First-principles data

RuSrO3 [C2221]
functional: r²SCAN
remark: with most of the surface rearranged
weighted surface energy γ̄ (Wulff shape): 1.07 J m-2
Wulff area ratio A_{hkl}/A_total for the dominant form: 27 %
equilibrium crystal shape (ECS) flatness: 1.1
elongation of the Wulff shape: 1.24
sphericity (Wulff construction): 0.94
formation energy of a 5 nm nanoparticle: -1.916 eV/atom

La3S2F2 (0001) surface [R-3m]
functional: r²SCAN
vacuum work function: 1.7 eV

NaRbTeO3 (0 1 1) surface [P21/c], against: Si
functional: r2SCAN+rVV10
semi-local DFT ionization potential (IP): 5.01 eV
CBM depth below vacuum (semi-local functional): 1.00 eV

Pd20Sb7 [R-3]
functional: r²SCAN
K0: 153 GPa

calcite-type VBO3
functional: r2SCAN+U
atomic volume: 9 Å^3/atom
experiment: volume 8.64 Å³/atom (diffraction)

Al4ZnAs4Te [I-4]
functional: r²SCAN
atomic volume: 24 Å^3/atom

Sr2GeSi [Amm2]
functional: r2SCAN+rVV10
rigidity modulus: 33 GPa
Young's modulus (Y): 81 GPa

MgVSi2O6 [P21/c]
functional: r2SCAN+U
rigidity modulus: 71 GPa
Young's modulus (Y): 177 GPa

Mo17Ti2HfFeNiS39 (0 0 1) surface [P1]
functional: r²SCAN
adsorption energy of intact H2O (r²SCAN): -1.14 eV

Cs2SnWN4 [Imm2], (130) surface
functional: r2SCAN+rVV10
surface formation energy: 0.3 J m-2

RhCo7As16O48 [C2/m]
functional: r2SCAN+U
magnetic moment per atom: 0.0 μ_B/atom

Cu3La4Si3HI [P3m1]
functional: r²SCAN
remark: the magnetic order is undecided
largest atomic magnetic moment: 0.07 μB
saturation magnetic polarisation Js: 0.03 T
spin polarization ratio at the Fermi energy (absolute value): 35 %

Sn2Ca3O7 (1 0 0) surface [Pnma]
functional: r²SCAN
surface formation energy: 1.2 J m-2

PbLa2S4 [Fd-3m]
functional: r²SCAN
formation energy: -1.9 eV/atom

SnZn2SiN4 [Pmn21]
functional: HSE
theoretical energy band gap: 2.6 eV

MoNiPd [Pmmn], (001) surface, no spin
functional: r²SCAN
vacuum work function: 4.6 eV